First-principles data

AgCu2In4 in R-3m, rhombohedral was studied in HISS, where its average DOS within approximately ±0.2 eV of the Fermi level equals 0.313 states/eV per atom.
Within PET-OMAD-S (machine-learned potential), Ge6S3Se2Te in Cm (+2.4% biaxial strain in the (001) plane) is found to have an E_strain of 7.059 meV atom⁻¹ and an average in-plane stress (tensile positive) of 2.198 GPa.
SbNi2GaO6 in R3, rhombohedral was studied in r2SCAN, where its incompressibility equals 204 GPa.
Pt2Ag5Au5 in Pmmm (+1% uniaxial strain along [010]) was studied in r2SCAN, where its cell volume per atom equals 17 Å3/atom.
Within r2SCAN, cubic barium metatitanate (at 4 gigapascals) (remark: doubtful) is found to have a reciprocal of the direction-averaged inverse hole effective mass of 1.172 m₀.
Sr2ZrPbO6 in P21/c was studied in r2SCAN+rVV10 (remark: doubtful: it includes the strain energy of another functional's geometry), where its enthalpy of formation equals -2.9 eV atom⁻¹.
Within LDA, HfPoSe4 in P2/m, monoclinic (remark: doubtful: it includes the strain energy of another functional's geometry) is found to have an enthalpy of formation of -0.7 eV atom⁻¹.
Na4AgI5 in R-3m, rhombohedral was studied in r2SCAN, where its enthalpy of formation equals -1.4 eV atom⁻¹.
Ruddlesden-Popper distrontium titanate in I4/mmm, tetragonal (ε = +4.5% along [110], all other strain components zero) was studied in rigid-ion Morse (force field), where its E_strain equals 17.19 meV atom⁻¹ and its uniaxial stress (tension positive) equals 8.302 GPa.
Al2InAs3 in Cmc2_1, orthorhombic (under uniaxial strain of +1.5% in the [001] direction) was studied in TASK, where its theoretical band gap E_g equals 2.3 eV.
C8H12 in C2/c, monoclinic (at 6 gigapascals) was studied in HISS, where its electron effective mass m* equals 0.90 m₀.
K2ScTlI6 in R3, rhombohedral was studied in PET-MAD-S 1.6+D3(BJ) (machine-learned potential), where its softest optical mode frequency at q = 0 (negative if unstable) equals 15.16 cm^-1.
MgFePd6 in Fmm2, orthorhombic was studied in PBEsol, where its average DOS within approximately ±0.4 eV of the Fermi level equals 0.898 states/eV per atom, its electron spin polarization in an energy window around E_F equals -24.44 % and its largest on-site spin moment equals 3.237 μB.
Within LDA, Zr3NO in R-3, rhombohedral is found to have an average DOS within approximately ±0.2 eV of the Fermi level of 0.499 states/eV per atom.
Within HSE06, BeHg3TeS3 in Amm2, orthorhombic is found to have a cell volume per atom of 25 Å3/atom.
Mg2Pd5Ag3Au2 in Cm, monoclinic (at 7.5 gigapascals) was studied in PET-OMat-S (machine-learned potential), where its cell volume per atom equals 16 Å3/atom.
MnCo4Pd in P3m1 was studied in SCAN+rVV10, where its average DOS within approximately ±0.2 eV of the Fermi level equals 0.669 states/eV per atom, its electron spin polarization in an energy window around E_F equals -53.85 % and its largest on-site spin moment equals 3.383 μB.
caesium lead bromide (CsPbBr3) in Amm2, orthorhombic was studied in r2SCAN, where its theoretical band gap E_g equals 2.1 eV.
Within EAM (force field), Zr2Co2Cu in Immm, orthorhombic (remark: doubtful: it relaxed to a cell whose proportions differ from the given one's by over 8%) is found to have a cell volume per atom of 15 Å3/atom.
Sc3Pd2Hg in P4/mmm, tetragonal was studied in HSE06, where its average DOS within approximately ±0.2 eV of the Fermi level equals 0.484 states/eV per atom.
Measurements on unstrained InBO3 (R-3c) find a band gap of 5.4 eV (powder). Within r2SCAN, calcite-type indium(III) borate (ε = +2% along [1-100], all other strain components zero) is found to have a theoretical band gap E_g of 3.3 eV.
In experiments on unstrained BiVO4 (I41/amd), the volume is 14.63 Å³/atom (diffraction). zircon-type bismuth vanadium tetraoxide (-2.4% (001) biaxial strain) was studied in PBEsol, where its cell volume per atom equals 14 Å3/atom.
potassium tetrahydridozincate (K2ZnH4) in I4/mmm, tetragonal was studied in SevenNet-0 (machine-learned potential), where its cell volume per atom equals 15 Å3/atom.
Within r2SCAN+D3(BJ), NaHSe in P4mm is found to have an E_onset (α = 10 μm⁻¹) of 4.331 eV, an optical reflectivity at a wavelength of 589 nm of 8.808 %, a 589 nm refractive index of 1.844, a k at 589 nm of 0.000, a 193 nm refractive index of 2.302 and a k at 193 nm of 0.982.